DFT results

Task: estimate the DFT-HSE06 result for a (110) slab of ordered CoNiGe0.5Si1.5 (Fmm2, orthorhombic) (11.0 Å thick layer).
Answer: calculated E_gap 0.00 eV

Q: What does DFT-PBEsol give for silver indium diselenide (P3m1, trigonal)?
A: The electronic DOS in a window of about ±0.4 eV centered on the Fermi energy is 0.189 states/eV per atom.

Q: What does HSE03+SOC give for a (100) slab of W2CoPt (I4/mmm, tetragonal) (3.8 Å thick layer)?
A: The electronic DOS in a window of about ±0.2 eV centered on the Fermi energy is 0.725 states/eV per atom.

Task: estimate the r²SCAN+D3(BJ)-ATM result for neutral V_As (site 4 of 6) in NbMo3As6 (Cm, monoclinic) (cell size N_atoms = 30).
Answer: electronic DOS in a window of about ±0.4 eV centered on the Fermi energy 0.437 states/eV per atom

Q: What does BLYP give for Fe4CoGa (P4/mmm, tetragonal)?
A: The electronic DOS in a window of about ±0.4 eV centered on the Fermi energy is 0.843 states/eV per atom, the spin polarization near E_F is -42.64 % and the maximum atom-resolved spin moment is 2.595 Bohr magnetons.

Task: estimate the PBEsol+SOC result for CaMgGa2 (P4/mmm, tetragonal).
Answer: electronic DOS in a window of about ±0.4 eV centered on the Fermi energy 0.333 states/eV per atom

Task: estimate the rVV10 result for Au3Te6Br2Cl (P1, triclinic).
Answer: avg. NN distance (Br) 3.016 Å

Task: estimate the rev-vdW-DF2 result for neutral V_Mo (next to 5 S and 1 Se) in ordered MoReS3.5Se0.5 (Pm, monoclinic) (cell size N_atoms = 24).
Answer: electronic DOS in a window of about ±0.4 eV centered on the Fermi energy 0.490 states/eV per atom

Q: What does r²SCAN+D3(BJ) give for an atomically thin sheet of indium sulphide (Pbam, orthorhombic) (2-layer slab)?
A: The ionization potential is 6.58 eV.

Q: What does DFT-r2SCAN give for a (10-10) slab of TaMnGe (P-62m, hexagonal) (5.6 Å thick layer) (remark: doubtful)?
A: The WF is 4.27 eV.

Q: What does HSE06+D3 give for an atomically thin sheet of strontium hydride iodide (P4/nmm, tetragonal) (1 monolayer)?
A: The E_vac − E_CBM is 2.21 eV.

Q: What does DFT-HSE06 give for As_Ge (6-fold site) in TiV3C2Ge2 (P3m1, trigonal) (sublattice concentration 1/8)?
A: The electronic DOS in a window of about ±0.4 eV centered on the Fermi energy is 0.355 states/eV per atom.

Q: What does DFT-r2SCAN give for a neutral Ba vacancy (6-fold site) in Ba2Ta2O7 (Cmcm) (44-atom cell)?
A: The net magnetic moment of the simulation cell (spin only) is 2 Bohr magnetons and the maximum atom-resolved spin moment is 0.271 Bohr magnetons.

Task: estimate the DFT-PBEsol result for Co2Ga2Sn (P-3m1, trigonal).
Answer: average volume per atom 14.7 Å^3/atom

Q: What does DFT-r2SCAN give for a (001)-cut slab of MgY2Se3 (approximately 9 Å thick, indexed in the unit cell of the ordered structure)?
A: The electronic DOS in a window of about ±0.2 eV centered on the Fermi energy is 0.529 states/eV per atom.

Experiment gives La2BiO2 (I4/mmm) a = 4.084 Å (powder).
Task: estimate the DFT-r2SCAN result for La2BiO2 (I4/mmm).
Answer: lattice parameter along the a axis 4.078 Å and lattice parameter c 14.25 Å

Q: What does DFT-HSE06 give for neutral K_i in CsKSeF6 (P312, trigonal) (cell size N_atoms = 27)?
A: The net magnetic moment of the simulation cell (spin only) is 1 Bohr magnetons and the maximum atom-resolved spin moment is 0.187 Bohr magnetons.

Q: What does r²SCAN+D3(BJ) give for Se_S (3-fold site) in Bi3S4 (R-3m, rhombohedral) (sublattice concentration 1/16)?
A: The lattice parameter along the a axis is 4.194 Å, the lattice parameter c is 36.31 Å, the average of the 3 shortest interatomic distances from the doping site is 2.836 Å and the lattice volume change on a per-atom basis is 0.685 %.

Task: estimate the MS1 result for antiperovskite tetramanganese nitride (Pm-3m, cubic).
Answer: calculated E_gap 0.00 eV

Task: estimate the TPSS result for GeC7 (Cm).
Answer: enthalpy of formation 0.70 eV atom⁻¹

Task: estimate the r²SCAN-L result for the (010) surface of ScPt2Si (Cmcm) (14.6 Å film).
Answer: electronic DOS in a window of about ±0.2 eV centered on the Fermi energy 0.296 states/eV per atom

Q: What does DFT-HSE06 give for neutral V_Pd in NbPd4 (I4/m, tetragonal) (40-atom cell, Nb-rich growth conditions) (remark: doubtful: it includes the strain energy of another functional's geometry)?
A: The defect formation energy is 1.34 eV.

Q: What does DFT-r2SCAN give for Co_Ti in MgScTiS4 (Imma, orthorhombic) (sublattice concentration 1/4)?
A: The electronic DOS in a window of about ±0.4 eV centered on the Fermi energy is 0.209 states/eV per atom, the spin polarization near E_F is 71.50 %, the net magnetic moment of the simulation cell (spin only) is 4.998 Bohr magnetons and the maximum atom-resolved spin moment is 2.533 Bohr magnetons.

Q: What does DFT-HSE06 give for a (100) slab of strontium lanthanum gallate (I4mm, tetragonal) (5.8 Å thick layer)?
A: The surface energy γ is 1.22 J m-2.